DFT results

orthorhombic V3BO6 (space group Pnma); r2SCAN+U; largest site-resolved magnetic moment 1.51 μB; magnetization 0.72 T; energy change from FM to the most stable non-FM ordering 2 meV per magnetic atom
monoclinic CaV2(PO4)2 (space group C2/c); r2SCAN+U; largest site-resolved magnetic moment 2.25 μB; magnetization 0.00 T; energy change from FM to the most stable non-FM ordering -29 meV per magnetic atom
orthorhombic Fe13Pt3 (space group Amm2); DFT-r2SCAN; largest site-resolved magnetic moment 3.03 μB; magnetization 2.21 T; magnitude of the spin polarization at the Fermi level 50 %; energy change from FM to the most stable non-FM ordering 86.8 meV per magnetic atom
MnCo4Ga5 (space group P4/mmm); DFT-r2SCAN; largest site-resolved magnetic moment 3.18 μB; magnetization 0.00 T; magnitude of the spin polarization at the Fermi level 0.00 %; energy change from FM to the most stable non-FM ordering -8 meV per magnetic atom
Ba4Mn3O10 (space group Cmce); r2SCAN+U; largest site-resolved magnetic moment 2.55 μB; magnetization 0.00 T; energy change from FM to the most stable non-FM ordering -20 meV per magnetic atom [measured: ordered moment 2.23 μB (orthorhombic, zigzag chains of face-sharing trimers, powder, for Mn, neutron diffraction)]
hexagonal Hf2Mn3Ge (space group P63/mmc); DFT-r2SCAN; largest site-resolved magnetic moment 3.15 μB; magnetization 0.00 T; magnitude of the spin polarization at the Fermi level 0.00 %; energy change from FM to the most stable non-FM ordering -75 meV per magnetic atom
monoclinic Bi5Cu2O12 (space group C2/m); DFT-r2SCAN; largest site-resolved magnetic moment 1.00 μB; magnetization 0.23 T; magnitude of the spin polarization at the Fermi level 86 %; energy change from FM to the most stable non-FM ordering 11 meV per magnetic atom
triclinic Li5Mn3Ti2O10 (space group P-1); r2SCAN+U; largest site-resolved magnetic moment 4.16 μB; magnetization 0.00 T; energy change from FM to the most stable non-FM ordering -25 meV per magnetic atom
monoclinic HfV3O9 (space group Cc); DFT-HSE06 (remark: the magnetic order is undecided); largest site-resolved magnetic moment 0.66 μB; magnetization 0.05 T; energy change from FM to the most stable non-FM ordering 0.0 meV per magnetic atom
monoclinic Cs3Co2F9 (space group C2/c); r2SCAN+U (remark: the magnetic order is undecided); largest site-resolved magnetic moment 3.06 μB; magnetization 0.37 T; energy change from FM to the most stable non-FM ordering 0.0 meV per magnetic atom
L10 MnGa (space group P4/mmm); revTPSS; largest site-resolved magnetic moment 2.50 μB; magnetization 1.12 T; magnitude of the spin polarization at the Fermi level 23 %; energy change from FM to the most stable non-FM ordering 47 meV per magnetic atom [measured: MnGa (L1_0, P4/mmm): saturation magnetisation 0.78 T]
tetragonal BaLa2MnS5 (space group I4/mcm); DFT-r2SCAN; largest site-resolved magnetic moment 3.99 μB; magnetization 0.00 T; energy change from FM to the most stable non-FM ordering -25 meV per magnetic atom [measured: ordered moment 4.21 μB (for Mn, at 7 K, by neutron diffraction, on a powder)]
Cs2AgF4 (space group Cmce); DFT-r2SCAN; largest site-resolved magnetic moment 0.56 μB; magnetization 0.08 T; energy change from FM to the most stable non-FM ordering 13 meV per magnetic atom [measured: saturation moment per atom 0.1286 μB (saturation magnetization)]
PuNi3-type ThFe3; DFT-r2SCAN; largest site-resolved magnetic moment 2.75 μB; magnetization 1.16 T; magnitude of the spin polarization at the Fermi level 45 %; energy change from FM to the most stable non-FM ordering 20 meV per magnetic atom [measured: saturation moment per atom 1.03 μB (PuNi3 type, 0 K)]
tetragonal MnFe2Al3 (space group P4/mmm); DFT-PBEsol; largest site-resolved magnetic moment 2.09 μB; magnetization 0.15 T; magnitude of the spin polarization at the Fermi level 41 %; energy change from FM to the most stable non-FM ordering 11 meV per magnetic atom
tetragonal Fe3Co4In (space group P4/mmm); DFT-r2SCAN; largest site-resolved magnetic moment 3.11 μB; magnetization 1.78 T; magnitude of the spin polarization at the Fermi level 91 %; energy change from FM to the most stable non-FM ordering 220 meV per magnetic atom